DFT results

RuCuAg intermetallic (space group I4mm, tetragonal), biaxial ε_∥ = +1.5%, (110) plane
functional: DFT-PBEsol
volume: 13.9 Å³/atom

ordered Hf0.5Ti0.5N (space group C2/m, monoclinic), R-3m ordering
functional: DFT-PBEsol
density of states within about 0.4 eV of the Fermi level: 0.386 states/eV per atom
energy relative to the C2/m order: -0.101 meV/atom

gallium indium nitride (Ga2InN3) (space group R3, rhombohedral), +1.6% strain along the [0001] axis, no transverse cell relaxation
functional: DFT-PBEsol
mean electron mass: 0.09 m_e

NbZrSi2O8 (space group Amm2, orthorhombic), pressurized to 1.5 GPa
functional: revPBE
remark: doubtful
density of states within about 0.4 eV of the Fermi level: 0.322 states/eV per atom

Nb4CP3 (space group Pmmm, orthorhombic)
functional: DFT-PBEsol
volume: 14.8 Å³/atom

CoNiSi2 (space group Pmc21), at 9 GPa
functional: DFT-PBE
volume: 11.4 Å³/atom

tungsten phosphide (WP) (space group P63/mmc, hexagonal), under 2.5 GPa pressure, NiAs-type starting geometry
functional: PET-OMat-S (machine-learned potential)
enthalpy relative to the WC type structure: 98.82 meV/atom

molybdenum tungsten selenide (MoW2Se9) (space group Cmmm, orthorhombic)
functional: DFT-PBEsol
energy of formation: 0.18 eV/atom

Li2Zn intermetallic (space group P6/mmm, hexagonal)
functional: DFT (r2SCAN)
bulk modulus: 32 GPa

ScCu4Al8 intermetallic (space group I4/mmm, tetragonal)
functional: DFT (r2SCAN)
volume: 14.6 Å³/atom

ordered Hf0.5Zr0.5PF, two-dimensional structure
functional: HSE06@PBE
remark: doubtful
electron affinity: 4.57 eV

MgAl2S4 (space group Fd-3m)
functional: DFT-PBEsol
density: 2.622 g/cm³
mean distance to the nearest neighbour: 2.413 Å
lattice constant a: 10.15 Å
mean distance from the Al site to its 6 nearest neighbours: 2.423 Å

CdZrO2Se (space group P4/mmm, tetragonal), in the CdTiO2Se lattice
functional: DFT-PBEsol
remark: doubtful: a control may not isolate what it is meant to, or may not be quite as described
density of states within about 0.2 eV of the Fermi level: 0.244 states/eV per atom

Mn2PCl (space group P3m1, trigonal), ferromagnetic configuration
functional: DFT-PBEsol
lattice constant a: 3.159 Å
lattice constant c: 7.471 Å
density: 4.535 g/cm³
mean distance to the nearest neighbour: 2.251 Å

zirconium silicate (ZrSiO4) (space group I41md, tetragonal)
functional: DFT-PBEsol
volume: 10.3 Å³/atom
experimental value: ZrSiO4 (I41/amd): volume = 10.95 Å³/atom (diffraction)

KLaHfTiO6 (space group F-43m)
functional: DFT-PBEsol
energy of formation: -3.14 eV/atom

Pb4CdSeTe4 (space group R3m)
functional: rev-vdW-DF2
mean electron mass: 0.17 m_e

LaLuGeI2, two-dimensional structure
functional: DFT-PBEsol
remark: doubtful
electron affinity: 4.33 eV

TaAs (space group I41md), -0.8% biaxial strain in the (001) plane
functional: DFT-PBEsol
lattice constant a: 3.405 Å
lattice constant c: 11.70 Å
density: 12.53 g/cm³
mean distance to the nearest neighbour: 2.593 Å
shortest distance from As to its first shell of neighbours: 2.593 Å
longest distance from As to its first shell of neighbours: 2.596 Å
experimental value: unstrained TaAs (body-centred tetragonal NbAs type, I41md): a = 3.435, c = 11.641 Å (literature crystal structure determination)

ordered RuGe0.2Si0.8 (space group R-3m, rhombohedral), under +1.2% shear between [1-100] and [11-20]
functional: DFT (r2SCAN)
density of states within about 0.2 eV of the Fermi level: 0.139 states/eV per atom
energy relative to the unstrained cell: 0.610 meV/atom
shear stress: 1.318 GPa

Sc2ZrN2S2 (space group P-6m2)
functional: DFT-PBE
mean electron mass: 0.82 m_e

CrTiCN (space group Cm, monoclinic), uniaxial strain ε = +1.2% along [010]
functional: revPBE
net moment: 0.00 μB/atom

Zn2SSe (space group Ima2)
functional: HSE06@PBE
theoretical band gap: 2.46 eV

Hf3SnO8 (space group P-4m2)
functional: hybrid DFT (HSE06)
theoretical smallest direct gap: 4.189 eV